Simulation summary

When a two-dimensional crystal of SnZrS₂Se₂ (uniaxially strained by +1% along a shortest lattice vector) is calculated with HSE03, the calculated band gap is 0.3 eV. We ran LDA on trigonal InBNP (P3m1, #156) and found that its density of states within about 0.2 eV of the Fermi level is 0.358 states/eV per atom. We ran PBE on Ti2WMoSi4 (Pmm2) (remark: doubtful: it includes the strain energy of another functional's geometry) and found that its energy of formation is -0.3 eV per atom. We ran PBE on tetragonal Bi₈Cu₂NiLa₄ (I4̄2m, #121) and found that its energy of formation is -0.6 eV per atom. We ran PBEsol on rhombohedral BAlN₂ (R3m, #160) and found that its density is 3.333 g/cm³, its mean distance to the nearest neighbour is 1.642 Å, its lattice constant a is 2.847 Å, its lattice constant c is 14.01 Å and its mean distance from the B site to its 4 nearest neighbours is 1.674 Å. When rock-salt SrO (Fm3̄m, #225) (-1% uniaxial deformation along [001]) is calculated with PBEsol, the density is 5.116 g/cm³, the mean distance to the nearest neighbour is 2.541 Å, the shortest distance from O to its first shell of neighbours is 2.541 Å, the longest distance from O to its first shell of neighbours is 2.572 Å and the mean transverse strain is 0.210 %. As measured, unstrained SrO (Fm-3m) has a density of 5.04 g/cm³. When galena (PbS) (Fm3̄m, #225) (+3% strain along [110], no Poisson relaxation) is calculated with PET-OMAD-S (machine-learned potential), the energy relative to the unstrained cell is 6.003 meV/atom and the uniaxial stress, positive in tension is 2.429 GPa. When rhombohedral NbAlCr₂S₆ (R3, #146) is calculated with PBEsol, the volume is 17 Å³ per atom. When tetragonal VO₂ (I4/mmm, #139) is calculated with PBEsol, the volume is 23 Å³ per atom. In the lab, VO2 (P21/c) shows a volume of 9.84 Å³/atom (diffraction). We ran PBE on Hf3Zr2C5 (C2/m) (-0.8% uniaxial strain along [001]) and found that its lattice constant a is 10.95 Å, its lattice constant b is 3.311 Å, its lattice constant c is 8.027 Å, its density is 10.18 g/cm³, its mean distance to the nearest neighbour is 2.325 Å and its shortest distance from C to its first shell of neighbours is 2.321 Å. When hexagonal MoWSe₄ (P6̄m2, #187) (+1.2% (0001) biaxial strain) is calculated with GFN1-xTB (tight binding), the volume is 20 Å³ per atom. We ran PBE0@PBE on trigonal Zn₅MgO₆ (P3m1, #156) (-1% (0001) biaxial strain) and found that its calculated band gap is 3.4 eV.